PBEsol gives cubic Sr2CrReO6 (strontium chromium rhenium oxide) [Fm-3m] (remark: doubtful) a cell volume per atom of 11.5 A^3/atom.
rev-vdW-DF2 predicts that monoclinic AlBAs2 [C2/m] has a mass density of 4.408 g/cm^3, a nearest-neighbor distance averaged over all atoms of 2.119 Å, a lattice parameter along the a axis of 25.22 Å, a unit-cell edge length b of 3.569 Å, a c-axis length of 6.360 Å and a lattice angle β of the conventional cell of 98.92 deg.
PBEsol predicts that Li3Fe3PdO8 [R-3m] (+0.8% biaxial strain in the (0001) plane) has a computed band gap Eg of 0.00 eV.
r²SCAN+rVV10 gives tetragonal Ca2TiRuO6 (calcium titanium ruthenium oxide) [P4/mmm] (remark: doubtful) a highest spin moment of any atom of 1.448 μ_B.
PBE gives orthorhombic YVO3 (yttrium vanadium oxide) [Pnma] a DOS near EF (about ±0.4 eV) of 0.491 states/eV per atom, a spin polarization near the Fermi level of 99.58 % and a highest spin moment of any atom of 1.471 μ_B. Experiment gives it an ordered moment of 1.72 μB (for V, at 10 K, by neutron diffraction, on a single crystal).
MACE-MPA-0 (machine-learned potential) predicts that hexagonal MnTe (manganese telluride) [P6_3/mmc] (+3.6% (0001) biaxial strain) has a cell volume per atom of 24.5 A^3/atom. When unstrained MnTe (Fm-3m) is measured, the volume is 26.73 Å³/atom (diffraction).
MACE-MPA-0 (machine-learned potential) predicts that tetragonal TiVO4 (titanium vanadium oxide) [P-42_1m] has a polycrystalline shear modulus in the Voigt-Reuss-Hill approximation of 86.08 GPa, a Hill Young's modulus EH of 224.8 GPa, an elastic constant C11 of 234.7 GPa, an elastic constant C12 of 132.8 GPa, an elastic constant C13 of 177.5 GPa and an elastic constant C33 of 378.1 GPa.
MACE-MPA-0 (machine-learned potential) gives orthorhombic intermetallic Al3Co [Imm2] a cell volume per atom of 13.8 A^3/atom.
PBE predicts that antifluorite Mg2Sn [Fm-3m] (remark: without LO-TO splitting) has a highest optical phonon frequency at Γ of 209 cm^-1. As measured, it has a highest zone-centre phonon of 221 cm⁻¹ (antifluorite, ceramic, 300 K, Raman spectroscopy).
rigid-ion Morse (force field) predicts that rhombohedral ordered Mg1.5Zn0.5SiO4 [R-3m] (+0.8% (0001) biaxial strain) has a ΔE vs. the undeformed cell of 1.394 meV atom⁻¹ and a mean biaxial stress (tension positive) of 2.861 GPa.
PBEsol+D3(BJ) gives GaAl5P3As3 [P3m1] (+1% biaxial strain in the (0001) plane) a conduction-band effective mass of 0.33 m0.
PBE gives trigonal Hg3SSeTe [P3m1] (-0.8% (0001) biaxial strain) a ΔE vs. the undeformed cell of 0.938 meV atom⁻¹ and a mean biaxial stress (tension positive) of -0.583 GPa.
MACE-MPA-0 (machine-learned potential) gives tetragonal intermetallic MnFeCo [I4mm] (+1.12% [100]/[001] shear strain) a ΔE vs. the undeformed cell of 0.556 meV atom⁻¹ and a shear stress τ of 1.417 GPa.
PBE gives cubic S [Pm-3m] a DOS near EF (about ±0.2 eV) of 0.466 states/eV per atom and a mean Fermi velocity ⟨vF⟩ of 14.68 10⁵ m/s.
PBEsol gives Mg2CdZnO4 [Pm] (-0.8% biaxial strain in the (001) plane) a cell volume per atom of 12.8 A^3/atom.
PET-OMat-S (machine-learned potential) predicts that orthorhombic ordered Mn3Ga0.5Al0.5 [Cmmm] (+1.6% (001) biaxial strain) has a cell volume per atom of 12.7 A^3/atom.